{"compound": "PbZrO3", "space_group": "Amm2", "method": "r²SCAN", "lattice parameter a [angstrom]": 4.137, "b-axis lattice constant [angstrom]": 5.896, "cell length c [angstrom]": 6.023, "ρ [g/cc]": 7.831, "mean distance to the closest neighbouring atom [angstrom]": 2.101, "experiment": "a = 4.134, b = 5.89, c = 5.897 Å (diffraction, on the paper's own axes); PbZrO3 (Pbam): density 8.3 g/cm³"}
{"compound": "NiAs-type zirconium monotelluride", "method": "revTPSS", "remark": "doubtful", "average band velocity magnitude at EF [10⁵ m/s]": 3.618}
{"compound": "Ag2 Fe4 In2 Sc1", "space_group": "P6₃/mmc, no. 194", "method": "GGA-PBE", "lattice parameter a [angstrom]": 4.475, "cell length c [angstrom]": 18.21}
{"compound": "Ag1 Ti1", "space_group": "P4/nmm, no. 129", "method": "GGA-PBEsol", "V/N [A^3/atom]": 16.4, "experiment": "Ag1 Ti1 (P4/mmm): volume 17.17 Å³/atom (diffraction)"}
{"compound": "Sb2InP3", "space_group": "P-6m2", "system": "on the lattice of Sb2GaP3", "method": "TPSS", "average DOS within approximately ±0.2 eV of the Fermi level [states/eV per atom]": 0.344}
{"compound": "Ga2ScB3N6", "space_group": "P3m1", "method": "HSE06", "calculated E_gap [eV]": 2.55}
{"compound": "Ge6 Si5 Sn1", "space_group": "C2, no. 5", "system": "under uniaxial strain of +1% in the [010] direction", "method": "HSE06@PBE", "calculated E_gap [eV]": 0.94}
{"compound": "TiIrPd2Si4", "space_group": "Pm", "method": "GGA-PBEsol", "ΔEf [eV per atom]": -0.55}
{"compound": "As3 Bi1 Ga3 In1", "space_group": "Amm2, no. 38", "system": "under an applied pressure of 1 GPa", "method": "SevenNet-0 (machine-learned potential)", "V/N [A^3/atom]": 26.9}
{"compound": "Co3 Pd1", "space_group": "P-6m2, no. 187", "method": "EAM (force field)", "V/N [A^3/atom]": 12.2}
{"compound": "Bi1 Cd2 Cl1", "space_group": "P-6m2, no. 187", "method": "GGA-PBEsol", "V/N [A^3/atom]": 31.6}
{"compound": "Ge1 O4 Si1", "space_group": "Cmmm, no. 65", "system": "+3.38% shear deformation between [001] and [100]", "method": "GGA-PBEsol", "lowest ω_opt(Γ) (< 0 if imaginary) [1/cm]": 177.9}
{"compound": "TaNb3N4", "space_group": "P-6m2", "system": "+0.5% biaxial strain in the (10-10) plane", "method": "GGA-PBEsol", "average DOS within approximately ±0.2 eV of the Fermi level [states/eV per atom]": 0.194, "energy relative to the unstrained structure [meV/atom]": 1.108, "mean in-plane normal stress in the tension-positive convention [GPa]": 3.440}
{"compound": "GaAlN2", "space_group": "P3m1", "method": "WC", "calculated Eg (direct) [eV]": 2.829}
{"compound": "hcp yttrium", "system": "+2.4% (0001) biaxial strain, out-of-plane dimension fixed", "method": "GGA-PBEsol", "remark": "without LO-TO splitting", "highest optical phonon frequency at Γ [1/cm]": 154}
{"compound": "Mn1 O6 Sn1 Ti2", "space_group": "R3, no. 146", "system": "+0.5% (0001) biaxial strain", "method": "GGA-PBEsol", "lattice parameter a [angstrom]": 5.263, "cell length c [angstrom]": 14.56, "ρ [g/cc]": 5.211, "mean distance to the closest neighbouring atom [angstrom]": 1.963, "shortest Sn–neighbor distance in the first coordination shell [angstrom]": 2.367, "maximum first-shell bond length around tin [angstrom]": 2.491}